| Crystal | Symmetry | System | measured | Functional | Remark | Result |
|---|---|---|---|---|---|---|
| B2 FeCo | Pm-3m | - | ordered moment 3.05 μB (ordered CsCl type, for Fe, approximate) | r²SCAN+rVV10 | - | mean density of states in a window of roughly ±0.2 eV centred on E_F 0.336 states/eV per atom; avg. Fermi velocity v_F 6.764 10⁵ m/s; spin polarisation in the vicinity of the Fermi level -21.81 %; maximum site-projected spin moment 3.038 Bohr magnetons |
| NbHfCN | P3m1 | fixed HfZrCN cell | - | PW91 | - | mean density of states in a window of roughly ±0.2 eV centred on E_F 0.177 states/eV per atom; avg. Fermi velocity v_F 4.349 10⁵ m/s |
| L12 Pt3Sn | Pm-3m | -1.5% biaxial strain in the (110) plane | - | PBEsol | - | mean density of states in a window of roughly ±0.2 eV centred on E_F 0.297 states/eV per atom; avg. Fermi velocity v_F 3.134 10⁵ m/s; E_strained − E_unstrained 6.581 meV/atom; avg. in-plane stress (+ = tension) -4.343 GPa |
| ZnCoTe2 | P3m1 | - | - | PBE | doubtful | mean density of states in a window of roughly ±0.2 eV centred on E_F 0.562 states/eV per atom; spin polarisation in the vicinity of the Fermi level -20.15 % |
| 1T-CoTe2 | - | - | - | rev-vdW-DF2 | - | mean density of states in a window of roughly ±0.2 eV centred on E_F 0.496 states/eV per atom; avg. Fermi velocity v_F 5.777 10⁵ m/s |
| CrNbS4 | P-6m2 | +1% biaxial strain in the (0001) plane | - | LDA (VWN) | doubtful | mean density of states in a window of roughly ±0.2 eV centred on E_F 0.527 states/eV per atom |
| Nb2WC3 | P-3m1 | biaxially strained by -2% in the (0001) plane | - | r2SCAN | - | mean density of states in a window of roughly ±0.2 eV centred on E_F 0.400 states/eV per atom |
| rock-salt NbC | Fm-3m | - | shear modulus 198 GPa (room-temperature experiment of Brown et al. 1966), Young's modulus 580 GPa, C11 620 GPa (rock salt, single crystal), C12 200 GPa (rock salt, single crystal) | r2SCAN | - | mean density of states in a window of roughly ±0.2 eV centred on E_F 0.363 states/eV per atom; avg. Fermi velocity v_F 8.253 10⁵ m/s; G_Hill 203.1 GPa; Young's modulus (Voigt–Reuss–Hill average) 500.4 GPa; elastic constant C11 661.1 GPa; elastic constant C12 136.0 GPa |
| FeB-type HfSi | - | biaxially strained by -3% in the (001) plane | - | PBE | - | mean density of states in a window of roughly ±0.2 eV centred on E_F 0.250 states/eV per atom; E_strained − E_unstrained 33.45 meV/atom; avg. in-plane stress (+ = tension) -10.96 GPa |
| GePbCSn | R3m | - | - | r2SCAN | - | mean density of states in a window of roughly ±0.2 eV centred on E_F 0.194 states/eV per atom; avg. Fermi velocity v_F 4.831 10⁵ m/s |
| Nb | Im-3m | +1% biaxial strain in the (001) plane | - | PBEsol | - | mean density of states in a window of roughly ±0.2 eV centred on E_F 1.501 states/eV per atom; avg. Fermi velocity v_F 5.623 10⁵ m/s; E_strained − E_unstrained 2.130 meV/atom; avg. in-plane stress (+ = tension) 2.427 GPa |
| O3-NiLiO2 | - | - | - | r2SCAN | - | mean density of states in a window of roughly ±0.2 eV centred on E_F 0.518 states/eV per atom; avg. Fermi velocity v_F 1.804 10⁵ m/s; spin polarisation in the vicinity of the Fermi level 100 %; maximum site-projected spin moment 0.937 Bohr magnetons |
| 3R-NbS2 | - | - | - | PBE+D3(BJ) | - | mean density of states in a window of roughly ±0.2 eV centred on E_F 0.858 states/eV per atom; avg. Fermi velocity v_F 2.493 10⁵ m/s |
| VTiHf2N4 | P4mm | uniaxial strain ∥ [100]: -2.4% | - | PBEsol | - | mean density of states in a window of roughly ±0.2 eV centred on E_F 0.492 states/eV per atom; E_strained − E_unstrained 8.397 meV/atom; uniaxial stress (tension positive) -10.41 GPa |
| Ir5Ni | P-6m2 | - | - | TPSS | - | mean density of states in a window of roughly ±0.2 eV centred on E_F 1.310 states/eV per atom |
| HfWO4 | Cmmm | biaxially strained by +1.2% in the (001) plane | - | PBE | - | mean density of states in a window of roughly ±0.2 eV centred on E_F 0.737 states/eV per atom; E_strained − E_unstrained 2.788 meV/atom; avg. in-plane stress (+ = tension) 3.521 GPa |
| SiIn | I-4m2 | at 0.5 GPa | - | revTPSS | - | mean density of states in a window of roughly ±0.2 eV centred on E_F 0.465 states/eV per atom; avg. Fermi velocity v_F 10.51 10⁵ m/s |
| Ni2PtTiSi4 | Pm | biaxially strained by +0.8% in the (001) plane | - | PBEsol | - | mean density of states in a window of roughly ±0.2 eV centred on E_F 0.350 states/eV per atom |
| In2Sn2Ni3 | C2/m | - | - | r2SCAN | - | mean density of states in a window of roughly ±0.2 eV centred on E_F 0.428 states/eV per atom |
| Os | P63/mmc | at 2.5 GPa | Os (hexagonal, P63/mmc) at ambient pressure: melting point 3300 K | PBEsol | - | mean density of states in a window of roughly ±0.2 eV centred on E_F 0.586 states/eV per atom; avg. Fermi velocity v_F 8.034 10⁵ m/s; m.p. 3441 K |
| PdCoFe2 | P4/mmm | uniaxial strain ∥ [100]: -0.8% | - | PBE | - | mean density of states in a window of roughly ±0.2 eV centred on E_F 0.735 states/eV per atom; avg. Fermi velocity v_F 3.345 10⁵ m/s; spin polarisation in the vicinity of the Fermi level -60.57 %; maximum site-projected spin moment 2.866 Bohr magnetons; E_strained − E_unstrained 0.573 meV/atom; uniaxial stress (tension positive) -1.521 GPa |
| Mo2W | Fmmm | - | - | revTPSS | - | mean density of states in a window of roughly ±0.2 eV centred on E_F 0.533 states/eV per atom; avg. Fermi velocity v_F 7.614 10⁵ m/s |
| nickeline (NiAs) | - | - | - | r²SCAN+rVV10 | - | mean density of states in a window of roughly ±0.2 eV centred on E_F 0.465 states/eV per atom; avg. Fermi velocity v_F 6.511 10⁵ m/s |
| antiperovskite PbLa3C | - | - | - | SCAN | - | mean density of states in a window of roughly ±0.2 eV centred on E_F 0.476 states/eV per atom |